DFT results

compound & space group & system & experiment & functional & remark & result \\
\hline
Pd$_2$Si & No. 157 & - & - & DFT-r2SCAN & - & lattice parameter a 6.458 Å; cell parameter along the c axis 3.517 Å \\
Pt$_4$Ag$_5$ & No. 139 & neutral Pt-site vacancy, 27-atom cell, Ag-rich & - & DFT-r2SCAN & - & formation energy 0.83 eV \\
(100) Na$_3$Tl$_2$Br$_5$ surface & No. 12 & 18.9 Å film & - & DFT-HSE06 & - & surface energy γ 0.18 J/m2 \\
Ti$_2$Ru$_3$IrAl$_2$ & No. 123 & - & - & DFT-PBEsol & - & DOS near E$_F$ (about ±0.4 eV) 0.350 states/eV per atom \\
NH4At & P-43m & (110) surface, 9.2 Å film & - & r2SCAN+D3(BJ) & - & calculated E$_g$ (direct) 2.870 eV \\
(001) Ba$_2$CoN$_2$ surface & No. 139 & 6.3 Å film & - & DFT-PBEsol & - & surface energy γ 0.46 J/m2 \\
Mg$_3$Al$_2$Se$_6$ & No. 146 & neutral Al interstitial, 33-atom cell & - & TASK & - & net spin magnetic moment per cell 0.993 μ_B; max. atomic spin moment m$_s$ 0.214 μ_B \\
(11$\bar{2}$0) BaSiF$_6$ surface & No. 166 & 7.2 Å film & - & PET-MAD-S 1.6 (machine-learned potential) & - & surface energy γ 0.33 J/m2 \\
Si6CSn4Ge & P1 & - & - & SevenNet-0 (machine-learned potential) & - & compression modulus 66 GPa \\
(11$\bar{2}$0) rhombohedral KO$_3$I surface & No. 160 & 9.2 Å film & bulk KO3I (P1): optical gap 4.02 eV (single crystal, 298 K, optical absorption edge) & PBEsol+D3(BJ) & - & calculated E$_g$ (direct) 3.116 eV \\
YB4 & P4/mbm & - & - & TM & - & DOS near E$_F$ (about ±0.4 eV) 0.117 states/eV per atom \\
ordered K$_{0.4}$Li$_{0.6}$Br & No. 12 & - & - & HISS & - & calculated energy gap 6.20 eV \\
(100) YPd$_2$Au$_8$ surface & No. 12 & 14.4 Å film & - & DFT-PBEsol & - & DOS near E$_F$ (about ±0.2 eV) 0.387 states/eV per atom \\
ordered W$_{0.8}$Mo$_{0.2}$Si$_2$ & No. 71 & neutral antisite Mo on the W sublattice (site 1 of 2), 30-atom cell, from the pure elements & - & MACE-MPA-0 (machine-learned potential) & - & formation energy -0.39 eV \\
Ba$_3$Co$_4$Ge$_4$ & No. 217 & neutral Co interstitial, 33-atom cell & - & DFT-HSE06 & doubtful: a missing or small moment may come from starting with too little spin, or none & DOS near E$_F$ (about ±0.4 eV) 0.505 states/eV per atom \\
Rb$_2$AsOF$_5$ & No. 107 & - & - & DFT-PBEsol & - & formation enthalpy -2.39 eV/atom \\
(110) Hf$_2$Co$_4$Ga$_3$ surface & No. 12 & 11.1 Å film & - & DFT-r2SCAN & doubtful & electron work function 3.57 eV \\
(110) Y$_2$RuNi surface & No. 123 & 9.5 Å film & - & SevenNet-0 (machine-learned potential) & - & surface energy γ 1.06 J/m2 \\
NiO2F & C2221 & - & - & DFT-r2SCAN & - & Hill shear modulus 51.88 GPa; E$_{Hill}$ 135.6 GPa; Poisson's ratio (Voigt–Reuss–Hill average) 0.306; longitudinal acoustic velocity (polycrystalline average) 6.172 km/s; v$_t$ (polycrystal) 3.261 km/s; Debye temperature from elastic constants 515.5 K \\
In$_8$Ga$_4$Sb$_5$P$_7$ & No. 5 & - & - & PET-OMAD-S (machine-learned potential) & - & longitudinal acoustic velocity (polycrystalline average) 4.158 km/s; v$_t$ (polycrystal) 2.226 km/s; Debye temperature from elastic constants 246.9 K \\
VCuGa$_2$ & No. 123 & neutral antisite Ga on the vanadium sublattice, 32-atom cell, from the pure elements & - & PET-OMat-S (machine-learned potential) & - & formation energy 1.91 eV \\
Fe$_2$GaSi & No. 123 & Al replacing Fe, 1 in 16 & - & BEEF-vdW & - & DOS near E$_F$ (about ±0.4 eV) 0.733 states/eV per atom; max. atomic spin moment m$_s$ 0.002 μ_B \\
CaZnGe & P63/mmc & (11-20) surface, 4.2 Å film & - & PET-OMat-S (machine-learned potential) & - & surface energy γ 0.88 J/m2 \\
Ni2AgIn & P-3m1 & - & - & DFT-HSE06 & - & DOS near E$_F$ (about ±0.4 eV) 0.451 states/eV per atom \\
SrGa6 & P4/mmm & - & - & DFT-PBEsol & - & DOS near E$_F$ (about ±0.4 eV) 0.298 states/eV per atom \\
rock-salt YS & No. 225 & - & volume 20.65 Å³/atom (diffraction) & DFT (LDA) & - & mean atomic volume 19.9 Å3/atom \\
Ti$_3$TaWC$_5$ & No. 160 & neutral C-site vacancy (site 2 of 5), 40-atom cell, from the pure elements & - & PET-OMat-S (machine-learned potential) & - & formation energy 0.63 eV \\
YNi$_3$Si$_2$ & No. 191 & - & - & PBEsol+U & - & calculated energy gap 0.00 eV \\
Ca$_4$Ag$_3$Bi$_8$ & No. 115 & neutral Ag-site vacancy (site 3 of 3), 30-atom cell, from the pure elements & - & DFT-r2SCAN & doubtful: it includes the strain energy of another functional's geometry & formation energy 0.07 eV \\
Nb$_2$IrSi$_2$ & No. 12 & Bi replacing Si (next to 1 Ir, 7 Nb and 1 Si), 1 in 12 & - & DFT-PBEsol & - & DOS near E$_F$ (about ±0.4 eV) 0.502 states/eV per atom \\
TaCoNiSi3 & R3m & (11-20) surface, 3.9 Å film & - & DFT-r2SCAN & - & nearest-neighbor distance averaged over all atoms 2.257 Å; film thickness measured between the outermost atomic centers 2.042 Å; shortest interatomic contact 2.225 Å \\
In$_3$Te$_4$ & No. 166 & - & - & rev-vdW-DF2 & - & DOS near E$_F$ (about ±0.4 eV) 0.241 states/eV per atom \\